First-principles data

- Al2 In1 N5 Sc2 in C2/m, biaxially strained by -1% in the (001) plane: r²SCAN+D3(BJ)-ATM orientationally averaged electronic relative permittivity ε_r,∞ 7.006, n_avg (long-wavelength limit, mean over directions) 2.647
- Br1 I2 Na3 in I4/mmm: PBEsol orientationally averaged electronic relative permittivity ε_r,∞ 3.300, n_avg (long-wavelength limit, mean over directions) 1.817, birefringence (n_e − n_o) -0.009
- K3 Lu1 Te6 Y2 in C2/m: r2SCAN orientationally averaged electronic relative permittivity ε_r,∞ 5.852, n_avg (long-wavelength limit, mean over directions) 2.419
- O3 Sr2 Zn1 in Immm: PBEsol (remark: doubtful) orientationally averaged electronic relative permittivity ε_r,∞ 4.529, n_avg (long-wavelength limit, mean over directions) 2.128
- O8 Se1 Te3 in C2: PBEsol orientationally averaged electronic relative permittivity ε_r,∞ 5.825, n_avg (long-wavelength limit, mean over directions) 2.414
- Al1 Ga1 Li2 S3 Se1 in P1: PBEsol orientationally averaged electronic relative permittivity ε_r,∞ 4.943, n_avg (long-wavelength limit, mean over directions) 2.223
- Cs2NaLi3F6 in C2: r²SCAN+D3(BJ)-ATM orientationally averaged electronic relative permittivity ε_r,∞ 2.236, n_avg (long-wavelength limit, mean over directions) 1.495
- Mg5 O1 Se4 in Immm: r²SCAN+D4 orientationally averaged electronic relative permittivity ε_r,∞ 5.463, n_avg (long-wavelength limit, mean over directions) 2.337
- YBO2S in Cmc21: r²SCAN+D3(BJ) orientationally averaged electronic relative permittivity ε_r,∞ 3.610, n_avg (long-wavelength limit, mean over directions) 1.900
- Ag2 Ge1 Mg1 S4 in I-4: r2SCAN orientationally averaged electronic relative permittivity ε_r,∞ 5.714, n_avg (long-wavelength limit, mean over directions) 2.390
- beta-gallium(III) oxide: r²SCAN+D3(BJ)-ATM orientationally averaged electronic relative permittivity ε_r,∞ 3.773, n_avg (long-wavelength limit, mean over directions) 1.942 [lab value: electronic permittivity = 3.57 (β), refractive index = 1.95 (β, at 800 nm, approximate, anisotropy very small)]
- Au2 Bi2 Cs1 K2 Rb1 in Pm: r2SCAN (remark: doubtful) orientationally averaged electronic relative permittivity ε_r,∞ 7.556, n_avg (long-wavelength limit, mean over directions) 2.749
- Cd1 In2 O6 Sn1 in R-3: PBEsol (remark: doubtful) orientationally averaged electronic relative permittivity ε_r,∞ 4.965, mean κ_lat (T = 300 K) 6.311 W/m·K, phonon thermal conductivity κ_ph in the plane normal to c at 300 K 6.857 W/m·K, lattice contribution to the c-axis thermal conductivity at 300 K 5.220 W/m·K, average lattice thermal conductivity of the isotopically pure crystal at 300 K 6.342 W/m·K, n_avg (long-wavelength limit, mean over directions) 2.228
- La1 Na1 Nb1 O6 Sc1 in R3: PBEsol orientationally averaged electronic relative permittivity ε_r,∞ 4.416, n_avg (long-wavelength limit, mean over directions) 2.101, birefringence (n_e − n_o) -0.040
- Bi1 Hf2 Na1 O6 in R3, +3% [11-20] uniaxial strain, lateral dimensions fixed: r²SCAN+D3(BJ)-ATM orientationally averaged electronic relative permittivity ε_r,∞ 4.554, n_avg (long-wavelength limit, mean over directions) 2.134
- Mg6 S1 Se5 in P-62m: PBEsol orientationally averaged electronic relative permittivity ε_r,∞ 6.555, n_avg (long-wavelength limit, mean over directions) 2.560, birefringence (n_e − n_o) 0.001
- Ag1 Nb3 O8 in C2/c: PBEsol orientationally averaged electronic relative permittivity ε_r,∞ 6.781, n_avg (long-wavelength limit, mean over directions) 2.604
- Ca2 Mg1 O3 in Immm: PBEsol orientationally averaged electronic relative permittivity ε_r,∞ 3.753, n_avg (long-wavelength limit, mean over directions) 1.937
- Cd2 Hg2 Pb1 Se5 in I-4m2: AK13 (remark: doubtful) orientationally averaged electronic relative permittivity ε_r,∞ 7.068, n_avg (long-wavelength limit, mean over directions) 2.659
- Ra1 S2 Sr1 in R-3m: PBEsol orientationally averaged electronic relative permittivity ε_r,∞ 4.921, n_avg (long-wavelength limit, mean over directions) 2.218, birefringence (n_e − n_o) 0.016
- Ni1 O6 Se1 Sr1 in P312, in the SrNiTeO₆ lattice: PBEsol (remark: doubtful) orientationally averaged electronic relative permittivity ε_r,∞ 6.436, n_avg (long-wavelength limit, mean over directions) 2.537
- Cd1 O6 Sn2 Zn1 in R3: PBEsol (remark: doubtful) orientationally averaged electronic relative permittivity ε_r,∞ 5.154, n_avg (long-wavelength limit, mean over directions) 2.270
- beta-silicon nitride in P6₃/m: LDA orientationally averaged electronic relative permittivity ε_r,∞ 4.262, n_avg (long-wavelength limit, mean over directions) 2.064, birefringence (n_e − n_o) 0.020 [lab value: electronic permittivity = 4, refractive index = 2.02 (β, single crystal, at 589 nm, in the basal plane, immersion)]
- Hf1 O4 Zn2 in C2/m: r²SCAN+D3(BJ)-ATM orientationally averaged electronic relative permittivity ε_r,∞ 3.923, n_avg (long-wavelength limit, mean over directions) 1.981
- Cd2 S1 Se3 Zn2 in R3m: PBEsol (remark: doubtful) orientationally averaged electronic relative permittivity ε_r,∞ 7.640, n_avg (long-wavelength limit, mean over directions) 2.764
- MgCd3S4 in P-43m: LDA orientationally averaged electronic relative permittivity ε_r,∞ 5.756, n_avg (long-wavelength limit, mean over directions) 2.399, birefringence (n_e − n_o) 0.000
- O4 Pb1 Zr1 in I-4m2: AK13 orientationally averaged electronic relative permittivity ε_r,∞ 4.891, n_avg (long-wavelength limit, mean over directions) 2.212
- I1 K1 O6 Pt1 in P312, (11-20) biaxial strain, ε_∥ = +1.5%, ε_⊥ = 0: r²SCAN+D3(BJ) orientationally averaged electronic relative permittivity ε_r,∞ 3.785, n_avg (long-wavelength limit, mean over directions) 1.945
- SnSe2 in I-42d: PBEsol (remark: doubtful: it relaxed to a cell whose proportions differ from the given one's by over 8%) orientationally averaged electronic relative permittivity ε_r,∞ 8.514, n_avg (long-wavelength limit, mean over directions) 2.918 [lab value: SnSe2 (P-3m1): electronic permittivity = 10.7 (in the basal plane), refractive index = 3.26 (at 589 nm, middle principal value)]
- lanthanum fluorosulfide (LaSF) in P-6m2: PBEsol orientationally averaged electronic relative permittivity ε_r,∞ 5.921, n_avg (long-wavelength limit, mean over directions) 2.433, birefringence (n_e − n_o) 0.066 [lab value: LaSF (tetragonal, PbFCl type, P4/nmm): refractive index = 2.06 (least principal value, immersion)]
- I1 Nb1 O6 Tl2 in R3m: r2SCAN orientationally averaged electronic relative permittivity ε_r,∞ 5.142, n_avg (long-wavelength limit, mean over directions) 2.268, birefringence (n_e − n_o) -0.214
- Au2InScSe3S in P1: PBEsol (remark: doubtful) orientationally averaged electronic relative permittivity ε_r,∞ 11.78, n_avg (long-wavelength limit, mean over directions) 3.432